When RbCeTe2 (R-3m) is measured, the volume is 39.57 Å³/atom (diffraction).
Q: What does DFT-PBEsol give for RbCeTe2 in R-3m?
A: The volume per atom is 38.5 A^3/atom.

Task: estimate the DFT (LDA) result for the (10-13) surface of Ir3Si2 in P-3m1.
Answer: work function 5.31 eV

Task: estimate the r²SCANh result for ZnGeTeO$_{6}$ in P312.
Answer: volume per atom 10.7 A^3/atom

Task: estimate the r²SCAN+U result for a (110)-oriented inverse spinel nickel ferrite surface in Imma.
Answer: surface energy 1.52 J m-2

Q: What does derived from a search for surface states (r²SCAN) give for SnGa$_{4}$O$_{8}$ in C2/m?
A: The semi-local surface gap normalised to the bulk value, E$_{g}$,surf/E$_{g}$,bulk is 68 %.

Task: estimate the the study of doping limits (r²SCAN, against HSE06's band edges) result for ThTi2O6 in C2/c.
Answer: n-type doping limit below the CBM 0.13 eV and p-type Fermi level limit above E$_{v}$ 1.86 eV

Task: estimate the r²SCAN+rVV10 result for InAg$_{2}$BSe$_{4}$ in I$\bar{4}$.
Answer: formation energy per atom -0.31 eV atom⁻¹

Q: What does DFT-r2SCAN give for a (112)-oriented Ga$_{2}$FeMn surface in I4/mmm (slab: large)?
A: The energy of oxygen adsorption with the regularized-restored SCAN (r²SCAN) functional is -0.28 eV.